Simulation summary

Compound; Symmetry; Theory; Mean atomic volume [Å3/atom]; measured
Al2C; P63/mmc; PBEsol; 13.1; -
TaIrGe; F-43m; PBEsol; 17.7; -
Ca2Zn3; Immm; PET-OMAD-S (machine-learned potential); 21.7; -
gallium niobate; C2/m; r²SCAN; 12.5; GaNbO4 (C2): volume 12.59 Å³/atom (diffraction)